Q: What does PBE0 give for Cd2Zn5Te7 [R3m]?
A: The calculated smallest direct gap is 2.395 eV.

Task: estimate the HSE06 result for ordered Cd0.25Mg0.75Se [R-3m, rhombohedral].
Answer: calculated smallest direct gap 2.313 eV

In experiments on MgTiO3 (geikielite, R-3), the band gap is 3.7 eV.
Q: What does PBEsol give for MgTiO3 (magnesium titanate) [Cmcm, orthorhombic]?
A: The calculated smallest direct gap is 2.206 eV.

Task: estimate the B3PW91 result for Ag2ZnSiTe4 [I-42m].
Answer: calculated smallest direct gap 1.200 eV

As measured, unstrained BaTiO3 (P4mm) has a smallest direct gap of 3.05 eV (298 K, optical absorption).
Task: estimate the HSE06 result for tetragonal BaTiO3 [P4mm] (-0.8% biaxial strain in the (110) plane).
Answer: calculated smallest direct gap 3.657 eV

Task: estimate the PBEsol result for ordered CsMgP0.5As0.5 [P4mm, tetragonal].
Answer: calculated smallest direct gap 1.249 eV

Q: What does LAK give for GeSi5 [Imm2, orthorhombic] (under uniaxial strain of -1.5% in the [010] direction)?
A: The calculated smallest direct gap is 1.615 eV.

Task: estimate the r²SCAN+D3(BJ)-ATM result for ordered Cs1.5Na0.5Mo0.5W0.5O4 [P3m1, trigonal] (+0.5% equibiaxial strain in (0001)).
Answer: calculated smallest direct gap 5.124 eV

Q: What does HSE06 give for Rb3TlCl4 [I4/mmm, tetragonal] (+3% equibiaxial strain in (100))?
A: The calculated smallest direct gap is 4.826 eV.

Q: What does HSE06 give for ordered ZnS0.5Te0.5 [P3m1, trigonal]?
A: The calculated smallest direct gap is 1.180 eV.

Q: What does HSE06 give for Ra3Sr3Se2O4 [P-1, triclinic] (lattice fixed to that of Ra3Sr3S2O4)?
A: The calculated smallest direct gap is 3.082 eV.

Q: What does r2SCAN give for Cs2Cd2F4BrCl [I4mm, tetragonal] (lattice fixed to that of Rb2Cd2F4BrCl)?
A: The calculated smallest direct gap is 3.732 eV.

Q: What does PBEsol+D3(BJ) give for ordered ZnSn0.5Ge0.5N2 [I-4, tetragonal] (under uniaxial strain of -0.5% in the [001] direction)?
A: The calculated smallest direct gap is 0.956 eV.

Task: estimate the r2SCAN result for La2GeTiO6 [R-3, rhombohedral].
Answer: calculated smallest direct gap 1.407 eV

Task: estimate the HSE06 result for Mg3Te2S [Cc, monoclinic] (-1.5% equibiaxial strain in (001)).
Answer: calculated smallest direct gap 3.272 eV

Q: What does LDA give for RbLiSO4 (lithium rubidium sulfate) [F-43m, cubic]?
A: The calculated smallest direct gap is 4.788 eV.

Task: estimate the r2SCAN result for Ca4P2HI [R-3m, rhombohedral].
Answer: calculated smallest direct gap 2.181 eV

Q: What does r²SCAN+rVV10 give for Pb2PtS6 [C2/m, monoclinic]?
A: The calculated smallest direct gap is 0.880 eV.

Q: What does PBEsol give for ordered BaSi0.5Ge0.5O3 [P21, monoclinic]?
A: The calculated smallest direct gap is 4.147 eV.

Task: estimate the r²SCAN0+SOC result for MgBe7S5Se3 [P3m1].
Answer: calculated smallest direct gap 5.427 eV

Task: estimate the HSE06+D3(BJ) result for 1T-HfS2 [P-3m1] (+3.6% uniaxial strain along [1-100], other dimensions held).
Answer: calculated smallest direct gap 2.614 eV

In the lab, unstrained AgInO2 (3-layer polytype, R-3m) shows a smallest direct gap of 3.0 eV (powder, diffuse reflectance).
Q: What does HSE06 give for delafossite silver indium oxide (+1.6% biaxial strain in (11-20), no Poisson relaxation)?
A: The calculated smallest direct gap is 2.385 eV.

Experiment gives unstrained HfO2 (phase not stated) a smallest direct gap of 5.9 eV.
Q: What does LAK give for rutile HfO2 [P42/mnm] (+2% biaxial strain in the (001) plane, other dimensions held)?
A: The calculated smallest direct gap is 4.466 eV.

Task: estimate the LDA result for IrAsS [P213] (on the lattice of IrSbS).
Answer: calculated smallest direct gap 1.574 eV